According to r²SCAN, trigonal Sc$_4$SnCN$_2$ [P3m1] has an energy above the convex hull of competing phases of 43 meV/atom, a cohesive energy (E$_{coh}$) of 5.99 eV/atom and a density of states at the Fermi energy of 0.22 per eV per atom.

According to GGA-PBE, Pd6BTe2 [P-62m] has a total magnetic moment per atom of 0.0 μ_B/atom.

As measured, KNbSe2 (P63/mmc) has a volume of 22.34 Å³/atom (diffraction). At the r2SCAN+rVV10 level, KNbSe2 [P-6m2] shows a mean atomic volume of 23 Å³/atom.

At the r²SCAN level, monoclinic GeNb$_2$O$_6$ [Cc] shows a mean atomic volume of 13 Å³/atom.

Measurements on As2SO6 (phase not stated) find a formation enthalpy of -1194.3 kJ/mol, or -1.3754 eV/atom (298.15 K). According to r2SCAN+D4, As2SO6 [C2] has an E$_f$ of -1.3 eV/atom.

According to r²SCAN, tetragonal KSr$_2$Ca$_2$Ta$_3$S$_{12}$ [I-42d] has a volumetric mass density of 3.50 g/cc, an energy above the convex hull of competing phases of 59 meV/atom and a cohesive energy (E$_{coh}$) of 5.04 eV/atom.

According to r²SCAN, tetragonal As$_8$O$_4$ [I-42m] has a calculated band-gap energy of 1.2 eV.

At the r2SCAN+D3 level, monoclinic Sr$_2$CdBr$_2$Cl$_4$ [C2] shows a total magnetic moment per atom of 0.0 μ_B/atom.

According to r²SCAN, tetragonal Ti$_2$CuH$_2$ [I4/mmm] has a volumetric mass density of 5.36 g/cc, an energy above the convex hull of competing phases of 53 meV/atom, a cohesive energy (E$_{coh}$) of 3.92 eV/atom and a density of states at the Fermi energy of 0.48 per eV per atom.

At the r2SCAN+rVV10 level, tetragonal Ti$_3$PtN [P4/mbm] shows a maximum plasma frequency of 3.61 eV and a plasma frequency ratio (largest/intermediate) of 1.3.

At the r2SCAN+rVV10 level, tetragonal HgPtS$_2$ [I4$_1$/a] shows a volumetric mass density of 9.48 g/cc and a cohesive energy (E$_{coh}$) of 3.59 eV/atom.

According to HSE, TiO(SeO3) [P21/c] has an E$_f$ of -1.9 eV/atom.

According to r2SCAN+rVV10, monoclinic ZrSn$_6$F$_{16}$ [C2/c] has a total magnetic moment per atom of 0.0 μ_B/atom.

At the the Bethe-Salpeter equation (on r2SCAN's bands, from G0W0's gap) level, tetragonal RbBH$_4$ [P4$_2$/nmc] (gap: G0W0) shows a calculated optical gap (first bright exciton, based on the G₀W₀ band gap) of 8.16 eV.

At the r2SCAN+rVV10 level, rhombohedral Tl$_2$Pb(SeO$_4$)$_2$ [R-3m] shows a mean atomic volume of 16 Å³/atom.

At the HSE06+D3 level, orthorhombic CsAgTe [Pnma] shows a total magnetic moment per atom of 0.0 μ_B/atom.

According to PBEsol, harmonic, tetragonal DyIrSi$_3$ [I4mm] has an Ir-sublattice mean force constant with the PBEsol functional of 312 N/m.

At the r2SCAN+rVV10 level, RbSrCl3 [R-3] shows a total magnetic moment per atom of 0.0 μ_B/atom.

When Na2SiO3 (Cmc21) is measured, the volume is 12.58 Å³/atom (diffraction). According to r²SCAN, orthorhombic Na$_2$SiO$_3$ [Cmc2$_1$] (spin-paired calculation) has a mean atomic volume of 13 Å³/atom.

According to r2SCAN+rVV10, orthorhombic SrI$_2$ [Pnma] has a pressure coefficient of the mean refractive index of 59.63 10⁻³ per GPa, a highest photoelastic stress coefficient of 12.9 per TPa, a largest longitudinal-mode acousto-optic figure of merit of 124.11 10⁻¹⁵ s³/kg and a maximum n⁷p²/(ρv) for Brillouin scattering of 617.5 10⁻⁹ m² s/kg.

At the r²SCAN level, cubic Li$_3$Sn$_4$ [Im-3m] shows an E$_f$ of -0.2 eV/atom.

According to r²SCAN, tetragonal Be$_2$SiSe$_4$ [I-4] has a mean atomic volume of 20 Å³/atom.

At the r²SCAN level, tetragonal LaCu$_2$Al$_2$ [I4/mmm] shows an electron-phonon resistivity at 300 K of 19 μΩ-cm.

At the r2SCAN+rVV10 level, B1 CaTe shows a pressure coefficient of the mean refractive index of 15.32 10⁻³ per GPa, a highest photoelastic stress coefficient of 9.59 per TPa, a largest longitudinal-mode acousto-optic figure of merit of 10.46 10⁻¹⁵ s³/kg and a maximum n⁷p²/(ρv) for Brillouin scattering of 446 10⁻⁹ m² s/kg.